Computed values

With PET-OMAD-S (machine-learned potential), we obtain for Sc incorporated on the Zr sublattice in zirconium niobium fluoride ZrNbF6 in Fm-3m, #225 (1 in 4) a substitution energy E_sub of -2.14 eV.
Calculations on Be3La2As3P in Amm2, #38 with DFT-PBEsol yield an average DOS within approximately ±0.4 eV of the Fermi level of 0.219 states/eV per atom.
With DFT-PBE, we obtain for calcite (calcium carbonate) a cell parameter a of 5.054 angstrom, a cell parameter along the c axis of 17.24 angstrom, a density of 2.615 g/cc, a mean NN distance of 1.517 angstrom and a mean nearest-neighbour (NN) distance of carbon for a coordination number of 3 of 1.300 angstrom. Experiment gives it a = 4.99, c = 17.062 Å (calcite, powder, precipitated at 80 C, no additive, XRD) and a density of 2.715 g/cm³ (calcite).
Calculations on the hafnium tungsten nitride HfWN2 in P-6m2, #187 with DFT-PBE yield a cell parameter a of 2.966 angstrom and a cell parameter along the c axis of 5.753 angstrom.
Calculations on InGaBAs3 in P3m1, #156 with DFT-PBE yield a cell parameter a of 3.953 angstrom and a cell parameter along the c axis of 9.877 angstrom.
With DFT-r2SCAN, we obtain for Sr2TiNbO6 in P4/mmm an average DOS within approximately ±0.4 eV of the Fermi level of 0.218 states/eV per atom.
Calculations on Ga substituting for Si (site 3 of 5) in W4GeSi7 in Amm2 (1 in 14) with DFT-PBEsol yield an average DOS within approximately ±0.4 eV of the Fermi level of 0.195 states/eV per atom.
Calculations on B1 hafnium monocarbide with r2SCAN+rVV10 yield an average DOS within approximately ±0.4 eV of the Fermi level of 0.122 states/eV per atom.
With HSE03, we obtain for the neutral Hg vacancy (site 2 of 3) in Cd3Hg3S2Se4 in P3m1, #156 (36-atom cell) a theoretical largest energy gap near the Fermi level of 0.543 eV, a theoretical HOMO-LUMO gap of 0.000 eV and a largest local magnetic moment (spin contribution) of 0.000 Bohr magnetons.
Calculations on zabuyelite (Li2CO3) in C2/c with DFT-PBEsol yield a theoretical minimum direct band gap of 5.103 eV. In the lab, it shows an optical gap of 7.5 eV (roughly, between 7.1 and 7.6 eV by the onset's assumed shape, at 295 K, by reflection electron energy loss spectroscopy).
Calculations on Si substituting for As in zinc-blende GaAs in F-43m (1 in 16) with DFT (LDA) (remark: doubtful: it includes the strain energy of another functional's geometry) yield a substitution energy E_sub of 1.15 eV.
With LAK, we obtain for Nb incorporated on the Zr sublattice in hafnium zirconium aluminum carbide HfZr2AlC4 in Pmmm, #47 (25% Nb) an average DOS within approximately ±0.4 eV of the Fermi level of 0.264 states/eV per atom.
Calculations on GaB3As4 in P-43m, #215 with DFT-PBE yield an enthalpy of formation of 0.09 eV/atom.
Calculations on the neutral N vacancy in Ga2NAs in P-4m2, #115 (32-atom cell) with DFT-PBE yield an average nearest-neighbor outward relaxation at the defect site of 0.300 angstrom and a largest displacement of a host atom of 0.682 angstrom.
With PET-OMAD-S (machine-learned potential), we obtain for CdHgTeSe in R3m a volume per atom of 31.5 Å3/atom.
With DFT-PBE, we obtain for the neutral N vacancy (next to 1 Ge and 2 Si) in Ge3Si3N8 in P-6, #174 (28-atom cell) an average nearest-neighbor outward relaxation at the defect site of -0.090 angstrom and a largest displacement of a host atom of 0.301 angstrom.
Calculations on Pt4GeSi(010) in C2/m, #12 (8.0 Å film) with PBE+rVV10L yield an average DOS within approximately ±0.2 eV of the Fermi level of 0.529 states/eV per atom.
Calculations on the cesium manganese phosphide CsMn2P2 in I4/mmm, #139 with DFT-PBEsol yield an average DOS within approximately ±0.4 eV of the Fermi level of 0.678 states/eV per atom, a spin polarization around the Fermi energy of -60.12 % and a largest local magnetic moment (spin contribution) of 1.792 Bohr magnetons. In experiments on CsMn2P2 (I4/mmm), the ordered moment is 2.94 μB (for Mn, at 3.5 K, by neutron diffraction, on a powder).
Calculations on the (110) surface of CaMgGe in F-43m (19.2 Å film) with DFT-r2SCAN yield a surface energy of 0.79 J/m².
Calculations on the neutral O vacancy (site 4 of 5) in monoclinic scandia (30-atom cell) with DFT-PBE yield an average nearest-neighbor outward relaxation at the defect site of 0.051 angstrom and a largest displacement of a host atom of 0.056 angstrom.
Calculations on a (100)-oriented surface of strontium calcium titanium oxide SrCaTi2O6 in I-42m, #121 (5.5 Å film) with DFT-PBE yield an electron affinity of 2.39 eV.
With MACE-MPA-0 (machine-learned potential), we obtain for MgTe (magnesium telluride) in F-43m, #216 a volume per atom of 34.1 Å3/atom. Experimentally, MgTe (P63mc) has a volume of 33.00 Å³/atom (diffraction).
Calculations on vacancy-ordered double perovskite cesium hexachlorotitanate(111) (17.6 Å film) with DFT-PBE yield an electron affinity of 4.28 eV.
With DFT-PBE, we obtain for γ-titanium aluminide(110) in P4/mmm, #123 (10.0 Å film) a surface energy of 1.63 J/m².
With DFT-PBE, we obtain for a (10-11)-oriented surface of Pd-Ni compound PdNi in R-3m, #166 (7.0 Å film) an average DOS within approximately ±0.2 eV of the Fermi level of 1.698 states/eV per atom, a spin polarization around the Fermi energy of -69.04 % and a largest local magnetic moment (spin contribution) of 0.887 Bohr magnetons.
With optB88-vdW, we obtain for Se incorporated on the S sublattice (site 1 of 3) in hafnium zirconium sulfide Hf2ZrS6 in P-3m1, #164 (1 in 24) a theoretical largest energy gap near the Fermi level of 0.827 eV and a theoretical HOMO-LUMO gap of 0.827 eV.
Calculations on the potassium antimonide KSb2 in C2/m, #12 with PBE+D3(BJ) yield a theoretical energy band gap of 0.15 eV.
With DFT (LDA), we obtain for a neutral Te antisite on the Se site (site 2 of 2) in Ge4SSe2Te in Pm, #6 (32-atom cell, from the pure elements) (remark: doubtful: it includes the strain energy of another functional's geometry) an E_f of 0.27 eV.
Calculations on Pb2GeSiO8 in C2/m, #12 with DFT (LDA) (remark: doubtful: the gap is so narrow that the bands may be inverted) yield an electron effective mass m* of 0.27 m₀.
Calculations on the neutral Sc vacancy (site 1 of 2) in scandium gallium aluminum oxide Sc2GaAlO6 in R3, #146 (40-atom cell) with DFT-PBEsol yield an average nearest-neighbor outward relaxation at the defect site of 0.176 angstrom and a largest displacement of a host atom of 0.211 angstrom.
With DFT-r2SCAN, we obtain for a (11-20)-oriented surface of indium gallium arsenide In4GaAs5 in R3m, #160 (8.5 Å film) an ionization energy of 5.16 eV.
With DFT-PBEsol, we obtain for Bi4P4TeS5 in P2/m, #10 a mean nearest-neighbour (NN) distance of tellurium for a coordination number of 3 of 2.932 angstrom and a mean nearest-neighbour (NN) distance of sulfur for a coordination number of 3 of 2.457 angstrom.